We ran r²SCAN on Zr4TaN4 (space group I4/m) (+3% biaxial strain in the (001) plane, other dimensions held) and found that its density of states within about 0.2 eV of the Fermi level is 0.332 states/eV per atom, its energy relative to the unstrained cell is 41.90 meV/atom and its mean in-plane stress, positive in tension is 16.06 GPa.

We ran MACE-MPA-0 (machine-learned potential) on Cr2MnGeSe6 (space group R3, No. 146) and found that its bulk modulus is 57 GPa.

We ran r²SCAN on LiNbOsSn (space group F-43m) and found that its volume is 15.8 Å³/atom.

When Ga2Rh4CrAl (space group P4/mmm, No. 123) (at 6 GPa) is calculated with HSE06, the net magnetic moment is 0.00 μB/atom.

When TiZr4N5 (space group R-3m, No. 166) is calculated with WC, the density of states within about 0.2 eV of the Fermi level is 0.366 states/eV per atom.

We ran MACE-MPA-0+D3(BJ) (machine-learned potential) on SrSc2HfO6 (space group R-3) and found that its volume is 14.1 Å³/atom.

When CrNiF5 (space group C2/c, No. 15) is calculated with HSE06, the mean distance from the Ni site to its 7 nearest neighbours is 2.193 Å.

When ZnV4C2As (space group P-6m2, No. 187) (-0.75% uniaxial strain along [11-20]) is calculated with r2SCAN+D3(BJ)-ATM, the density of states within about 0.2 eV of the Fermi level is 0.505 states/eV per atom, the energy relative to the unstrained cell is 0.566 meV/atom and the uniaxial stress, positive in tension is -2.195 GPa.

We ran MACE-MPA-0 (machine-learned potential) on VMnRbF6 (space group P312, No. 149) and found that its shear modulus (Hill average) is 11.57 GPa, its Young's modulus (Hill average) is 30.12 GPa, its elastic constant C11 is 68.85 GPa, its elastic constant C12 is 40.51 GPa, its elastic constant C13 is 7.88 GPa and its elastic constant C33 is 24.16 GPa.

When BiTe (space group P63/mmc, No. 194) is calculated with PBEsol (remark: doubtful), the density of states within about 0.2 eV of the Fermi level is 0.817 states/eV per atom and the energy relative to the rocksalt structure is 205.1 meV/atom.

We ran PBEsol on Cs2TeO3 (space group P321, No. 150) and found that its calculated band gap is 3.46 eV.

When Hg5MgS6 (space group R32, No. 155) is calculated with PBE0, the calculated band gap is 1.66 eV.

We ran HSE06 on Zr4Rh4SbAs3 (space group P-43m) (-2.25% uniaxial strain along [001]) and found that its calculated band gap is 1.52 eV.

We ran HSE12 on GaSbO4 (space group C2/m, No. 12) and found that its calculated smallest direct gap is 3.854 eV.

We ran r²SCAN on SnZnMn6N2 (space group P4/mmm, No. 123) (+2% uniaxial strain along [100]) and found that its density of states within about 0.2 eV of the Fermi level is 0.515 states/eV per atom, its spin polarisation near the Fermi level is -47.98 %, its largest spin moment on one atom is 3.561 μB, its energy relative to the unstrained cell is 2.726 meV/atom and its uniaxial stress, positive in tension is 3.240 GPa.

We ran PET-OMAD-S (machine-learned potential) on Sn2GePb (space group P-6m2) (remark: without LO-TO splitting) and found that its highest zone-center phonon frequency is 202 cm-1.

We ran r2SCAN0 on CuCNS (space group P63mc, No. 186) (-1.6% uniaxial strain along [1-100]) and found that its calculated smallest direct gap is 4.547 eV. Measurements on CuCNS (rhombohedral beta-CuCNS, R3m) find a smallest direct gap of 3.84 eV (film, UV-vis absorption).

We ran r²SCAN on Co2NiS4 (space group Fd-3m, No. 227) (-2% biaxial strain in the (001) plane) and found that its calculated band gap is 0.00 eV. As measured, unstrained Co2NiS4 (spinel, Fd-3m) has a band gap of 0 eV (metallic, no gap).

When A15 W is calculated with GFN1-xTB (tight binding), the shear modulus (Hill average) is 84.49 GPa, the Young's modulus (Hill average) is 229.9 GPa, the elastic constant C11 is 638.4 GPa, the elastic constant C12 is 92.26 GPa, the elastic constant C44 is 27.65 GPa and the Poisson's ratio (Hill average) is 0.360. Experiment gives W (Im-3m) a shear modulus of 152 GPa (single crystal, same in all crystal directions), a Young's modulus of 400 GPa (wire) and a Poisson's ratio of 0.27 (polycrystal, 298 K, typical value, isotropic).

When LiCsGeF6 (space group P312, No. 149) is calculated with HSE06, the calculated smallest direct gap is 8.523 eV and the hole mass (harmonic mean over directions) is 2.815 m_e.

We ran MACE-MPA-0 (machine-learned potential) on Hf4C3O (space group Cmmm, No. 65) and found that its formation energy is -1.50 eV/atom.

We ran PBEsol on RhNi3Al4 (space group P4/mmm) and found that its calculated band gap is 0.00 eV.

When WCl6 (space group R-3) (at 6 GPa) is calculated with r2SCAN+rVV10 (remark: doubtful), the mean electron effective mass is 0.93 m_e.

When Pd7Mo (space group P-6m2, No. 187) is calculated with r²SCAN, the bulk modulus is 206 GPa.

When PtIrBaO6 (space group P312, No. 149) is calculated with r2SCAN+rVV10, the largest spin moment on one atom is 1.375 μB.

We ran B1WC on Pb3MgSe3Te (space group Pmm2, No. 25) and found that its onset of strong absorption (10 per μm) is 1.891 eV, its reflectance at 589 nm is 44.81 %, its refractive index at 589 nm is 4.880, its extinction coefficient at 589 nm is 0.892, its refractive index at 193 nm is 1.196 and its extinction coefficient at 193 nm is 1.635.

We ran r²SCAN on Zn4S2SeTe (space group R3m) and found that its formation energy is -0.49 eV/atom.

When Ag8Nb (space group I4/mmm, No. 139) is calculated with vdW-DF-cx, the density of states within about 0.2 eV of the Fermi level is 0.711 states/eV per atom.

When WNb3Si2C6 (space group P3m1, No. 156) is calculated with PBEsol, the volume is 12.5 Å³/atom.

We ran HSE06 on ScLuSi2 (space group Amm2, No. 38) and found that its calculated band gap is 0.00 eV.

When Cd4Zn2Se5Te (space group P3m1) is calculated with Stillinger-Weber (force field), the shear modulus (Hill average) is 28.35 GPa, the Young's modulus (Hill average) is 72.97 GPa, the elastic constant C11 is 99.66 GPa, the elastic constant C12 is 40.21 GPa, the elastic constant C13 is 34.05 GPa and the elastic constant C33 is 97.59 GPa.

When B6P3AsSb2 (space group P3m1) is calculated with r2SCAN+D4, the calculated band gap is 0.34 eV.